First-principles data

1. YTiGa in No. 129: r2SCAN meta-GGA bulk modulus 78 GPa
2. diamond-cubic Ge in Fd-3m, at 1.5 GPa: DFT (PBEsol) bulk modulus 75 GPa; vs measured: Ge (diamond, Fd-3m) at ambient pressure: bulk modulus 77.2 GPa (298 K)
3. NbTa2CN2 in No. 187: PET-OMat-S (machine-learned potential) bulk modulus 312 GPa
4. AlBAs2 in No. 115: DFT (PBEsol) bulk modulus 96 GPa
5. WGe2Ru in No. 225: DFT (PBE) bulk modulus 203 GPa
6. Al3P2N in Cmc21: DFT (PBEsol) bulk modulus 114 GPa
7. Sc3ZnC in No. 221: DFT (PBEsol) bulk modulus 99 GPa
8. tetragonal LaVO4 in I41/amd: DFT (PBEsol) bulk modulus 117 GPa; vs measured: LaVO4 (I41/amd): bulk modulus 93 GPa (nanostructure, high-pressure XRD)
9. chalcopyrite AgGaS2 in I-42d: DFT (PBEsol) bulk modulus 73 GPa; vs measured: bulk modulus 60 GPa (chalcopyrite)
10. WMo2 in No. 139: EAM (force field) bulk modulus 300 GPa
11. MgZnO2 in No. 115: DFT (PBEsol) bulk modulus 133 GPa
12. InGa3Sb4 in No. 115: PET-OMAD-S (machine-learned potential) bulk modulus 46 GPa